## rhombohedral InGa$_{5}$BAs$_{7}$ (space group R3m, rhombohedral), Be-for-Ga substitution (site 3 of 5), dopant: Be, 20%
DFT-r2SCAN results
a-axis length: 3.899 Å
lattice constant c: 68.39 Å
average bond length at the dopant site (4 nearest neighbors): 2.325 Å
ΔV/V (per-atom volumes): -3.724 %

## CuHg2GaTe4 (space group I-42m), Ag substituting for Cu, 1 in 4
DFT-r2SCAN results
a-axis length: 6.310 Å
lattice constant c: 12.72 Å
average bond length at the dopant site (4 nearest neighbors): 2.765 Å
ΔV/V (per-atom volumes): 1.479 %

## Ti$_{4}$AlN$_{3}$ MAX phase, Cr-for-Al substitution, dopant: Cr, 12.5%
DFT-r2SCAN results
a-axis length: 2.978 Å
lattice constant c: 23.49 Å
average bond length at the dopant site (12 nearest neighbors): 2.912 Å
ΔV/V (per-atom volumes): 0.162 %

## monoclinic Si$_{7}$C (space group Pm, monoclinic), As-for-Si substitution (site 2 of 7), 1 out of 28
DFT-r2SCAN results
a-axis length: 6.033 Å
unit cell dimension b: 3.666 Å
lattice constant c: 6.310 Å
average distance from the dopant site to its nearest neighbor: 2.050 Å
ΔV/V (per-atom volumes): 0.632 %

## SrAg2S2 (space group P-3m1), Pb substituting for Sr, 1 in 9
DFT-r2SCAN results
a-axis length: 4.282 Å
lattice constant c: 7.028 Å
average bond length at the dopant site (6 nearest neighbors): 2.998 Å
ΔV/V (per-atom volumes): 0.086 %

## rhombohedral Ti$_{3}$TaNb$_{3}$C$_{7}$ (space group R3m, rhombohedral)
DFT-r2SCAN results
a-axis length: 3.126 Å
lattice constant c: 53.48 Å

## FeCo3Pt (space group P21/m)
DFT-r2SCAN results
a-axis length: 5.755 Å
unit cell dimension b: 3.628 Å
lattice constant c: 5.786 Å
ρ$_{calc}$: 11.76 g/cm3
nearest-neighbor distance averaged over all atoms: 2.468 Å
conventional-cell β: 91.12 °

## orthorhombic SmCuPb (space group Cmc2$_{1}$, orthorhombic)
DFT-PBEsol results
a-axis length: 4.646 Å
unit cell dimension b: 8.042 Å
lattice constant c: 7.491 Å
ρ$_{calc}$: 9.994 g/cm3
nearest-neighbor distance averaged over all atoms: 2.844 Å
average nearest-neighbor distance around Cu (CN = 10): 3.114 Å

## NiAs-type SnCu (space group P6$_{3}$/mmc, hexagonal)
DFT-r2SCAN results
a-axis length: 4.141 Å
lattice constant c: 5.004 Å
experiment: a = 4.2, c = 5.1 Å (NiAs type (B8))

## PtAgBi2 (space group P-3m1)
DFT-r2SCAN results
a-axis length: 4.453 Å
lattice constant c: 5.715 Å
ρ$_{calc}$: 12.20 g/cm3
nearest-neighbor distance averaged over all atoms: 2.852 Å
smallest interatomic separation: 2.850 Å

## monoclinic Mg$_{3}$Cd$_{2}$Zn$_{3}$S$_{8}$ (space group Pm, monoclinic), Ga-for-Mg substitution (site 3 of 3), 1 out of 6
DFT-r2SCAN results
a-axis length: 6.888 Å
unit cell dimension b: 3.970 Å
lattice constant c: 13.01 Å
average bond length at the dopant site (4 nearest neighbors): 2.448 Å
ΔV/V (per-atom volumes): 0.384 %

## ferroelectric orthorhombic ZrO$_{2}$
DFT-r2SCAN results
a-axis length: 5.288 Å
unit cell dimension b: 5.076 Å
lattice constant c: 5.099 Å
experiment: a = 5.26, b = 5.068, c = 5.077 Å (diffraction, on the paper's own axes)

## AlIn3As4 (space group P-43m), Si substituting for As, 1 in 16
DFT-r2SCAN results
a-axis length: 5.993 Å
average bond length at the dopant site (4 nearest neighbors): 2.535 Å
ΔV/V (per-atom volumes): -0.077 %

## LaScTi2O6 (space group R3)
DFT-r2SCAN results
a-axis length: 5.469 Å
lattice constant c: 14.04 Å
ρ$_{calc}$: 5.146 g/cm3
nearest-neighbor distance averaged over all atoms: 2.062 Å
average nearest-neighbor distance around Ti (CN = 6): 2.075 Å

## trigonal Ta$_{5}$Nb$_{3}$C$_{2}$N$_{2}$ (space group P3m1, trigonal)
DFT-r2SCAN results
a-axis length: 3.113 Å
lattice constant c: 19.58 Å

## MnFeGa12 (space group Amm2), Al substituting for Ga (next to 1 Fe and 10 Ga), 1 in 24
DFT-r2SCAN results
a-axis length: 8.912 Å
unit cell dimension b: 7.398 Å
lattice constant c: 6.508 Å
average bond length at the dopant site (11 nearest neighbors): 2.747 Å
ΔV/V (per-atom volumes): 0.039 %

## monoclinic Y$_{4}$CNS$_{2}$ (space group P2/m, monoclinic)
DFT-r2SCAN results
a-axis length: 6.349 Å
unit cell dimension b: 3.672 Å
lattice constant c: 6.635 Å
ρ$_{calc}$: 5.050 g/cm3
nearest-neighbor distance averaged over all atoms: 2.568 Å
average nearest-neighbor distance around Y (CN = 6): 2.645 Å

## tetragonal Ba$_{2}$CuO$_{4}$ (space group I4/mmm, tetragonal), Au-for-Cu substitution, 1 out of 5
DFT-r2SCAN results
a-axis length: 4.046 Å
lattice constant c: 12.95 Å
average bond length at the dopant site (6 nearest neighbors): 2.037 Å
ΔV/V (per-atom volumes): 2.110 %

## ZnGeO$_{3}$ ilmenite, Nb-for-Ge substitution, dopant: Nb, 25%
DFT-r2SCAN results
a-axis length: 5.071 Å
lattice constant c: 13.81 Å
average bond length at the dopant site (6 nearest neighbors): 2.038 Å
ΔV/V (per-atom volumes): 3.981 %

## monoclinic Y$_{3}$Sc$_{5}$N$_{8}$ (space group Cm, monoclinic), C-for-N substitution (site 4 of 8), 1 out of 16
DFT-r2SCAN results
a-axis length: 21.63 Å
unit cell dimension b: 3.300 Å
lattice constant c: 5.717 Å
average bond length at the dopant site (6 nearest neighbors): 2.344 Å
ΔV/V (per-atom volumes): 0.776 %

## SiC2N4 (space group Pn-3m), Ge substituting for C, 1 in 16
DFT-r2SCAN results
a-axis length: 6.581 Å
average bond length at the dopant site (2 nearest neighbors): 1.622 Å
ΔV/V (per-atom volumes): -2.947 %

## CdMnBr4 (space group R-3m), Ga substituting for Mn, 1 in 4
r2SCAN+rVV10 results
a-axis length: 3.926 Å
lattice constant c: 37.63 Å
average bond length at the dopant site (6 nearest neighbors): 2.740 Å
ΔV/V (per-atom volumes): 0.277 %

## tetragonal SrAuCuSi$_{2}$ (space group I$\bar{4}$m2, tetragonal)
DFT-r2SCAN results
a-axis length: 4.278 Å
lattice constant c: 10.14 Å

## Sc2S2Se (space group Immm)
DFT-HSE06 results
a-axis length: 3.758 Å
unit cell dimension b: 5.103 Å
lattice constant c: 11.90 Å

## monoclinic Pb$_{3}$Sn$_{2}$S$_{5}$ (space group C2/m, monoclinic)
DFT-r2SCAN results
a-axis length: 7.241 Å
unit cell dimension b: 20.92 Å
lattice constant c: 4.175 Å

## tetragonal YVGe (space group P4/nmm, tetragonal), Zr-for-Y substitution, 1 out of 8
DFT-PBEsol results
a-axis length: 3.841 Å
lattice constant c: 7.532 Å
average bond length at the dopant site (4 nearest neighbors): 2.787 Å
ΔV/V (per-atom volumes): -1.787 %

## HfZr3Ti4N8 (space group R3m), V substituting for Ti (site 3 of 4), 25% V
DFT-r2SCAN results
a-axis length: 3.117 Å
lattice constant c: 60.61 Å
average bond length at the dopant site (6 nearest neighbors): 2.130 Å
ΔV/V (per-atom volumes): -1.052 %

## Mg12InSn3 (space group P4/mmm)
DFT-r2SCAN results
a-axis length: 4.458 Å
lattice constant c: 17.83 Å

## tetragonal LiHg$_{2}$TlS$_{4}$ (space group I$\bar{4}$2m, tetragonal), P-for-S substitution, 1 out of 16
DFT-r2SCAN results
a-axis length: 5.794 Å
lattice constant c: 11.82 Å
average bond length at the dopant site (4 nearest neighbors): 2.491 Å
ΔV/V (per-atom volumes): -0.315 %

## VIr3 (space group Pm-3m), Sb substituting for V, 1 in 8
DFT-r2SCAN results
a-axis length: 3.828 Å
average bond length at the dopant site (12 nearest neighbors): 2.780 Å
ΔV/V (per-atom volumes): 1.494 %

## cabriite (Pd$_{2}$CuSn), Au-for-Pd substitution (site 3 of 5), dopant: Au, 12.5%
DFT-r2SCAN results
a-axis length: 4.030 Å
unit cell dimension b: 7.626 Å
lattice constant c: 8.140 Å
average bond length at the dopant site (12 nearest neighbors): 2.858 Å
ΔV/V (per-atom volumes): 1.516 %

## YbOs2 (space group P63/mmc), Lu substituting for Yb, 1 in 12
DFT-r2SCAN results
a-axis length: 5.268 Å
average bond length at the dopant site (16 nearest neighbors): 3.126 Å
ΔV/V (per-atom volumes): -0.057 %